DFT results

## S3TeZn4 [Cm]
HSE06@PBE results
theoretical energy band gap: 1.78 eV

## AlIn3N4 [Pm], (001)-plane biaxial strain: +3%, cell clamped out of plane
HSE06@PBE results
theoretical energy band gap: 1.10 eV

## InY3Al2N6 [P3m1]
SCAN results
theoretical energy band gap: 1.57 eV

## Cu5NiSn2 [Pmm2], -1.2% uniaxial strain along [001]
PBEsol results
theoretical energy band gap: 0.00 eV

## CoPtSi4 [R-3m]
LDA results
theoretical energy band gap: 0.00 eV

## V2WP3 [P-62c]
PBEsol results
theoretical energy band gap: 0.00 eV

## GaN3ScY [P3m1], -1.2% equibiaxial strain in (0001)
HSE06 results
theoretical energy band gap: 1.80 eV

## S3SeSn2 [Cm], Cm-type order, 38% pairs of dissimilar atoms
r2SCAN+rVV10 results
theoretical energy band gap: 1.19 eV

## AgP2 (silver diphosphide) [P2_1/c], -2% equibiaxial strain in (001)
HSE06@PBE results
theoretical energy band gap: 1.45 eV

## CuO2Sn [P4mm]
PBE+D3 results
theoretical energy band gap: 0.00 eV

## TiOF2 (titanyl fluoride) [P4/mmm], pressurized to 4.5 GPa
TPSS results
theoretical energy band gap: 2.47 eV
experiment: TiOF2 (cubic, Pm-3m) at ambient pressure: band gap = 2.97 eV (powder, UV-Vis diffuse reflectance)

## Te2V2O9 [Fdd2]
PBE results
theoretical energy band gap: 2.23 eV
experiment: band gap = 2.0 eV (single crystal, absorption edge)

## AlGa2P3 [I-4m2]
GW (G0W0 from PBE) results
theoretical energy band gap: 2.19 eV

## InGaZnO4 [Imma], started as Imma (form 1)
PBEsol results
theoretical energy band gap: 1.59 eV
experiment: InGaZnO4 (R-3m): band gap = 3.27 eV (powder, optical gap)

## BiO6Pb2Ta [P4/mmm], with the lattice vectors of Ba2BiTaO6
PBEsol results
theoretical energy band gap: 0.00 eV

## GaAlN2 [P3m1], +1.5% biaxial strain in the (0001) plane
HSE06@PBE results
theoretical energy band gap: 3.79 eV

## wurtzite zinc monoxide [P6_3mc], +1.5% [11-20] uniaxial strain, lateral dimensions fixed
HSE06@PBE results
theoretical energy band gap: 2.53 eV
experiment: unstrained ZnO (P63mc): band gap = 3.4 eV (298 K)

## S7SeW4 [P3m1], (0001)-plane biaxial strain: +2.4%, cell clamped out of plane
HSE06@PBE results
theoretical energy band gap: 0.97 eV

## PdNiSi2 [Pmn21], -1% biaxial strain in the (100) plane
PBE results
theoretical energy band gap: 0.00 eV

## BaO6PbTi2 [P4mm], with the lattice vectors of SrPbTi2O6
GW (G0W0 from PBE) results
theoretical energy band gap: 3.21 eV

## HfO8Zr3 [Pmm2]
HSE06@PBE results
theoretical energy band gap: 6.18 eV

## ZrTiO4 (zirconium titanate) [Pmmm], uniaxial strain ∥ [001]: -1%
PBE results
theoretical energy band gap: 1.88 eV
experiment: unstrained ZrTiO4 (alloy, Pbcn): band gap = 3.65 eV (diffuse reflectance at room temperature)

## GeO4Sn [Cmmm], uniaxial strain ∥ [100]: +3%
LDA results
theoretical energy band gap: 1.01 eV

## AlCNZr [P4/mmm], -1.5% equibiaxial strain in (001)
PBE results
theoretical energy band gap: 0.00 eV

## HgI2 (mercury diiodide), free-standing 2D crystal
HSE06@PBE results
theoretical energy band gap: 2.82 eV

## STe3Zn4 [Cm], +3% [010] uniaxial strain, lateral dimensions fixed
PBEsol results
theoretical energy band gap: 0.56 eV

## NiO6Ti2Zn [R3], uniaxial strain ∥ [1-100]: -3%
r2SCAN0 results
theoretical energy band gap: 5.37 eV

## cubic BAs [F-43m], +0.5% biaxial strain in the (001) plane
GFN1-xTB (tight binding) results
theoretical energy band gap: 1.18 eV
experiment: unstrained BAs (zincblende, F-43m): band gap = 1.82 eV

## GeSi5 [P3m1], -1% biaxial strain in the (0001) plane
rSCAN results
theoretical energy band gap: 0.54 eV

## w-boron nitride [P6_3mc], uniaxial strain ∥ [0001]: +3%
GW (G0W0 from PBE) results
theoretical energy band gap: 6.83 eV
experiment: unstrained BN (hexagonal, P63/mmc): band gap = 5.95 eV (single crystal, direct)

## Mo3Nb [Cmmm], uniaxial strain ∥ [010]: -1%
optB88-vdW results
theoretical energy band gap: 0.00 eV

## Ba2O6SnTi [Pmm2]
LDA+U results
theoretical energy band gap: 1.75 eV